DFT results

crystal; space group; method; remark; maximum zone-center phonon frequency (no LO-TO splitting) [cm-1]; experimental value
In₈As₇P; F4̄3m, #216; r2SCAN+rVV10; without LO-TO splitting; 299; -
cerium oxytelluride; I4/mmm, #139; r2SCAN+U; without LO-TO splitting; 423; -
Ag2MnF5; C2/c; r2SCAN+U; without LO-TO splitting; 566; -
Zn₂GeF₆; P3̄1m, #162; r2SCAN meta-GGA; "has imaginary modes; without LO-TO splitting"; 443; -
Hg₂PCl₂; C2/m, #12; r2SCAN+rVV10; without LO-TO splitting; 477; -
CrVO4-type vanadium(III) orthophosphate; Cmcm, #63; r2SCAN+U; without LO-TO splitting; 1138; -
wurtzite-stannite Cu₂HgSiS₄; -; r2SCAN meta-GGA; without LO-TO splitting; 518; -
ScCoB₄; Pbam, #55; r2SCAN meta-GGA; without LO-TO splitting; 997; -
SrCa₂S₃; Immm, #71; r2SCAN meta-GGA; without LO-TO splitting; 257; -
cerium(III) oxychloride; P4/nmm, #129; r2SCAN+U; without LO-TO splitting; 468; -
yttrium(III) fluoride; P6₃cm, #185; r2SCAN meta-GGA; "has imaginary modes; without LO-TO splitting"; 484; YF3 (Pnma): highest zone-centre phonon 514 cm⁻¹ (295 K, polarized Raman)
Ni₂AlO₄; Imma, #74; r2SCAN+U; "has imaginary modes; without LO-TO splitting"; 709; -
Ca₃RuO₆; R3̄, #148; r2SCAN meta-GGA; without LO-TO splitting; 710; -
SnGe2O6; C2/c; r2SCAN meta-GGA; without LO-TO splitting; 983; -
La₃AgSiS₇; P6₃, #173; r2SCAN meta-GGA; without LO-TO splitting; 546; -
ScPoBr; Pmmn, #59; r2SCAN+rVV10; without LO-TO splitting; 251; -
NbCuGa2; P4/mmm; r2SCAN meta-GGA; without LO-TO splitting; 261; -
AlMoO(PO₄)₂; P4/ncc, #130; r2SCAN+U; without LO-TO splitting; 1268; -
Na₄BiPu₃S₈; R3̄m, #166; r2SCAN meta-GGA; without LO-TO splitting; 260; -
Ba₃GeO₄; Pmn2₁, #31; r2SCAN meta-GGA; "has imaginary modes; without LO-TO splitting"; 635; -
VSb(PO₄)₂; P2₁/m, #11; r2SCAN+U; without LO-TO splitting; 1274; -
palladium(II) selenite; P2₁/m, #11; r2SCAN+rVV10; without LO-TO splitting; 780; -
BaIn(BO₃)F₂; P6₃/m, #176; r2SCAN meta-GGA; without LO-TO splitting; 1279; -
U₂O₃Cl₄; C2/m, #12; r2SCAN+rVV10; without LO-TO splitting; 630; -